SnN7H16Se3 (P-1): calculated and measured properties

Volume: calculated: r2SCAN+rVV10 10.65 Å³/atom | expt.: 11.04 Å³/atom (293 K, diffraction)